r2SCAN run on kesterite CdCu2GeSe4, on the lattice of MgCu2GeSe4 finished: calculated bandgap energy = 0.23 eV [lab value: unstrained CdCu2GeSe4 (I-42m): band gap = 1.14 eV (powder, external quantum efficiency edge)]
PET-MAD-S 1.6 (machine-learned potential) run on SnCd3SeTe3 [Amm2] finished: softest optical mode frequency at q = 0 (negative if unstable) = 18.86 cm⁻¹
optB88-vdW run on ordered In0.6Ga0.4P0.4Sb0.6 [C2] (remark: doubtful: it includes the strain energy of another functional's geometry) finished: heat of formation = -0.16 eV per atom
SevenNet-l3i5 (machine-learned potential) run on Ru3PdGa4 [R-3m] finished: mean atomic volume = 14.2 Å^3/atom
EAM (force field) run on γ-TiCu [P4/nmm], +2.25% shear strain between [001] and [100] finished: energy relative to the unstrained structure = 1.690 meV/atom, shear stress σs = 1.649 GPa
HSE06 run on BeZnSiGeAs4 [C2], C2 order finished: density = 4.770 g/cm3, avg. NN distance rNN = 2.329 Å, unit-cell parameter a = 7.783 Å, unit-cell parameter b = 10.90 Å, c = 12.32 Å, angle β between the conventional lattice vectors a and c = 108.4 deg
rev-vdW-DF2 run on 3R-TaSe2, at 2 GPa finished: mean atomic volume = 21.3 Å^3/atom [lab value: TaSe2 (P63/mmc) at ambient pressure: volume = 21.75 Å³/atom (diffraction)]
r2SCAN run on ordered ZrSi1.5Ge0.5 [Amm2], on the lattice of W2Si3Ge finished: mean density of states in a window of roughly ±0.2 eV centred on EF = 0.501 states/eV per atom
AM05 run on HfPtIn [P-62m] (remark: doubtful: it includes the strain energy of another functional's geometry) finished: heat of formation = -0.73 eV per atom
PBEsol+D3(BJ) run on CsZnP [P-6m2], -0.8% uniaxial strain along [1-100] finished: me* = 0.34 m0
PBEsol run on D03 Mn3Si, +0.5% biaxial strain in the (001) plane (remark: doubtful) finished: mean atomic volume = 10.8 Å^3/atom [lab value: unstrained Mn3Si (Fm-3m): volume = 11.67 Å³/atom (diffraction)]
vdW-DF3-opt1 run on ordered Cs1.5Li0.5PdH2 [Amm2] finished: mean atomic volume = 22.8 Å^3/atom